MgZnSi [P-6m2]
functional: PET-MAD-S 1.6 (machine-learned potential)
remark: doubtful: it relaxed to a cell whose proportions differ from the given one's by over 8%
energy of formation: 0.02 eV per atom

H2CdGeO4 [Pm, No. 6], -3% biaxial strain in the (001) plane
functional: GGA-PBE
theoretical band gap: 1.51 eV

SrGa2 [P6/mmm, No. 191], -4.5% uniaxial strain along [1-100], other dimensions held
functional: r²SCAN
remark: doubtful
energy relative to the unstrained cell: 24.58 meV/atom

TaOS [Cmmm, No. 65]
functional: r²SCAN
density of states within about 0.2 eV of the Fermi level: 0.416 states/eV per atom

YGaAlN3 [Cm], +3% uniaxial strain along [100], other dimensions held
functional: GGA-PBE
energy relative to the unstrained cell: 8.474 meV/atom
uniaxial stress, positive in tension: 6.986 GPa

Ag5CuSn2 [Pmm2, No. 25], +2.25% shear strain between [010] and [100]
functional: GGA-PBE
mean distance to the nearest neighbour: 2.918 Å
shortest distance from Ag to its first shell of neighbours: 2.893 Å
longest distance from Ag to its first shell of neighbours: 3.075 Å

Hf2TiN3 [C2/m, No. 12]
functional: GGA-PBE
volume: 11.1 Å³ per atom

CrHf4NbN6 [P-3m1]
functional: GGA-PBEsol
lattice constant a: 3.150 Å
lattice constant c: 14.92 Å
density: 12.22 g/cm³
mean distance to the nearest neighbour: 2.183 Å
shortest distance from Nb to its first shell of neighbours: 2.228 Å
longest distance from Nb to its first shell of neighbours: 2.228 Å

CuCo4AlSe8 [F-43m, No. 216], -1.5% uniaxial strain along [111]
functional: GGA-PBE
remark: doubtful: the gap is so narrow that the bands may be inverted
hole mass (harmonic mean over directions): 0.688 m_e

TlInTe3 [R3m]
functional: LDA
density of states within about 0.2 eV of the Fermi level: 0.481 states/eV per atom
shear modulus (Hill average): 10.97 GPa
Young's modulus (Hill average): 30.66 GPa
elastic constant C11: 74.00 GPa
elastic constant C12: 36.22 GPa
elastic constant C13: 39.54 GPa

Ag2AsO3F [C2/c, No. 15]
functional: GGA-PBEsol
remark: without LO-TO splitting
top optical phonon: 788 cm⁻¹

ordered Mg0.5Cd0.5S [R3m, No. 160], +1% biaxial strain in the (0001) plane
functional: RPBE
theoretical smallest direct gap: 1.969 eV

TiO2 [P3221], +1.6% biaxial strain in the (0001) plane
functional: PBE+D2
volume: 20.0 Å³ per atom
observed: unstrained TiO2 (P42/mnm): volume = 10.41 Å³/atom (diffraction)

cristobalite-type BPO4
functional: GGA-PBE
theoretical band gap: 7.35 eV

MgS [P6_3mc, No. 186]
functional: PBE+D3(BJ)
mean electron mass: 0.26 electron masses

ordered PbZr0.5Ti0.5O3 [P4mm, No. 99], +2.4% biaxial strain in the (110) plane, other dimensions held
functional: GGA-PBEsol
hole mass (harmonic mean over directions): 0.564 m_e
energy relative to the unstrained cell: 10.86 meV/atom
mean in-plane stress, positive in tension: 5.436 GPa

ordered PbTi0.5Hf0.5O3 [Pmm2, No. 25]
functional: MACE-MPA-0 (machine-learned potential)
energy of formation: -2.59 eV per atom

ordered Ge0.25Si0.75 [C2/m, No. 12]
functional: LDA
theoretical smallest direct gap: 0.284 eV

ordered Hf0.75Zr0.25N [Cmmm, No. 65], at 6 GPa
functional: GGA-PBE
theoretical band gap: 0.00 eV

Sc2GaN3 [P-3m1]
functional: PET-OMat-S (machine-learned potential)
energy of formation: -1.30 eV per atom

TiSnS4 [P2/m, No. 10]
functional: LDA
density of states within about 0.2 eV of the Fermi level: 0.191 states/eV per atom

LaInO3 [R-3c]
functional: optB88-vdW
theoretical band gap: 3.03 eV

PbCaNb2O6 [P4/mmm, No. 123]
functional: GGA-PBE
density of states within about 0.2 eV of the Fermi level: 0.316 states/eV per atom

AlGa3B4N4P4 [P-6m2], +3% biaxial strain in the (0001) plane
functional: PET-OMat-S+D3(BJ) (machine-learned potential)
energy relative to the unstrained cell: 43.01 meV/atom
mean in-plane stress, positive in tension: 14.81 GPa

Hf2SSe3 [P-3m1], P-3m1 order with 12% unlike pairs
functional: PBE+D3(BJ)
density: 7.366 g/cm³
mean distance to the nearest neighbour: 2.637 Å
lattice constant a: 3.689 Å
lattice constant c: 23.95 Å

ordered Si0.5Sn0.5 [P6_3mc, No. 186]
functional: GGA-PBEsol
volume: 26.9 Å³ per atom

YSc3AlN5 [Cm], -0.5% biaxial strain in the (010) plane
functional: LDA
theoretical smallest direct gap: 0.794 eV

HfNbAlC [P-6m2], P-6m2 order with 0% unlike pairs
functional: GGA-PBE
density of states within about 0.4 eV of the Fermi level: 0.378 states/eV per atom

InNbS3, sheet, -0.75% biaxial strain in its plane
functional: LDA
remark: doubtful
work function: 4.52 eV

ordered Ge0.5Sn0.5Se2, isolated sheet, +0.8% biaxial strain in its plane
functional: LDA
electron affinity: 5.74 eV

WO3 [Pm-3m], +2% uniaxial strain along [001]
functional: GW (G0W0 from LDA)
theoretical smallest direct gap: 2.172 eV
observed: unstrained WO3 (P21/c): smallest direct gap = 3.5 eV (direct optical gap, photoelectrochemical)

Nb6BiSb [Pm-3, No. 200], +3% shear strain between [001] and [110]
functional: GGA-PBEsol
theoretical band gap: 0.00 eV